Crystal	Symmetry	System	Functional	Remark	Result	observed
Zr4PtNi	P4/mmm	-	r2SCAN	-	calculated energy gap 0.00 eV	-
BaSrCuAs2	Cmc21	+3% shear strain between [001] and [010]	r2SCAN	doubtful: it relaxed to a cell whose proportions differ from the given one's by over 8%	DOS near E$_{F}$ (about ±0.2 eV) 0.592 states/eV per atom; E$_{strain}$ 1.524 meV/atom; shearing stress (τ) 0.555 GPa	-
W$_{3}$MoRu$_{2}$	No. 65	on the lattice of Nb3MoRu2	PBEsol	-	DOS near E$_{F}$ (about ±0.2 eV) 0.931 states/eV per atom	-
LiSmS2	R-3m	-	PBEsol+U+SOC	-	magnetization M 1.24 Bohr magnetons per atom	-
GaB2P3	Imm2	-	r2SCAN	-	orientationally averaged effective hole mass (harmonic average) 0.272 m_e	-
ilmenite CdSnO$_{3}$	No. 148	+2.4% biaxial strain in the (10-10) plane, other dimensions held	HSE06	-	calculated energy gap 2.51 eV	unstrained CdSnO3 (ilmenite, R-3): band gap 3.07 eV
LiCaYF$_{6}$	No. 143	-	r2SCAN	-	atomic volume 11.4 Å³/atom	-
Cd$_{3}$ZnO$_{4}$	No. 215	+1% biaxial strain in the (110) plane	PBEsol	-	atomic volume 15.0 Å³/atom	-
CsNaPH	No. 156	at 2 GPa	HSE06	-	calculated direct gap E$_{g}$,dir 2.351 eV	-
CoSiN2	P63/mmc	-	MACE-MPA-0 (machine-learned potential)	-	C$_{44}$ 63.30 GPa; Voigt-Reuss-Hill Poisson ratio ν$_{VRH}$ 0.391; polycrystalline longitudinal sound velocity 7.630 km s⁻¹; transverse sound velocity v$_{t}$ of the polycrystalline aggregate 3.232 km s⁻¹; Debye characteristic temperature from elastic data 509.9 K	-
HfS3	P21/m	+3% uniaxial strain along [100], other dimensions held	DD-RSH-CAM	-	calculated energy gap 2.21 eV	unstrained HfS3 (ZrSe3 type, P21/m): optical gap 1.95 eV (diffuse reflectance spectroscopy)
Mo$_{2}$WRu$_{3}$Ni$_{6}$	No. 12	-	HSE06	-	DOS near E$_{F}$ (about ±0.4 eV) 0.540 states/eV per atom	-
CoAlSi	No. 216	-	LDA	-	C$_{44}$ 63.19 GPa; Voigt-Reuss-Hill Poisson ratio ν$_{VRH}$ 0.334; polycrystalline longitudinal sound velocity 7.133 km s⁻¹; transverse sound velocity v$_{t}$ of the polycrystalline aggregate 3.564 km s⁻¹; Debye characteristic temperature from elastic data 504.9 K	-
KHO	No. 36	-	r2SCAN	-	atomic volume 13.6 Å³/atom	KHO (P21/c): volume 14.04 Å³/atom (diffraction)
Ba$_{3}$Se$_{2}$Te	No. 164	-	TM	-	calculated energy gap 1.65 eV	-
Cs$_{2}$H$_{2}$SSe	No. 6	on the lattice of Rb2H2SSe	HSE06	-	calculated energy gap 4.09 eV	-
TaMo$_{5}$	No. 10	-	LDA	-	DOS near E$_{F}$ (about ±0.4 eV) 0.545 states/eV per atom	-
Ti3Mg5	Pmmm	-	HSE06	doubtful: it relaxed to a cell whose proportions differ from the given one's by over 8%	magnetization M 0.50 Bohr magnetons per atom	-
Ni$_{2}$As	No. 225	-	MACE-MPA-0 (machine-learned potential)	-	atomic volume 13.7 Å³/atom	-
In$_{3}$GaS$_{3}$Se$_{3}$	No. 146	-	HSE12	-	calculated direct gap E$_{g}$,dir 0.749 eV	-
Rb$_{2}$Li$_{2}$CaZnSe$_{4}$	No. 21	-	r2SCAN	-	atomic volume 27.7 Å³/atom	-
CsKAgSb	P21/m	-3.6% biaxial strain in the (001) plane	MACE-MPA-0 (machine-learned potential)	-	minimum optical phonon frequency ω$_{min}$ at the Γ point (imaginary modes negative) 24.77 cm^-1	-
Sr4SnSe5	R-3m	-	MS2	doubtful: it includes the strain energy of another functional's geometry	ΔH$_{f}$ -1.82 eV/atom	-
TiTaAuC	R3m	-	r2SCAN	-	basal-plane ρλ 24.79 10⁻¹⁶ Ω m²; product of resistivity and electron mean free path along the c direction 65.78 10⁻¹⁶ Ω m²	-
L12 Au$_{3}$Cu	-	-	EAM (force field)	-	atomic volume 15.7 Å³/atom	volume 17.07 Å³/atom (diffraction)
TiWAl	No. 107	-	optB88-vdW	-	minimum optical phonon frequency ω$_{min}$ at the Γ point (imaginary modes negative) 191.6 cm^-1	-
RbIO$_{3}$	No. 160	-	r2SCAN	without LO-TO splitting	highest-frequency Γ mode without LO–TO splitting 755 cm^-1	-
NiCu3	Pm-3m	-	LDA	without LO-TO splitting	highest-frequency Γ mode without LO–TO splitting 283 cm^-1	-
1T-TiSe$_{2}$	No. 164	+2.4% uniaxial strain along [11-20]	r2SCAN+D3(BJ)	-	DOS near E$_{F}$ (about ±0.2 eV) 0.222 states/eV per atom; mean Fermi speed 3.021 10⁵ m/s; E$_{strain}$ 4.234 meV/atom; uniaxial stress σ (positive in tension) 2.513 GPa	-
CaPd2SiAs	I4mm	-	PET-OMat-S (machine-learned potential)	-	atomic volume 18.4 Å³/atom	-
WSTe	P-3m1	-	HSE06+D3(BJ)	-	calculated direct gap E$_{g}$,dir 1.945 eV	-
Cu$_{4}$Zn$_{2}$Si$_{2}$Se$_{7}$S	No. 6	-	HSE06	-	highest phonon frequency at q = 0 for the cell used in the calculation 475.2 cm^-1; ΔH$_{mix}$ relative to Cu$_{2}$ZnSiS$_{4}$ (Pmn21) and Cu$_{2}$ZnSiSe$_{4}$ (Pmn21) 0.184 meV/atom	-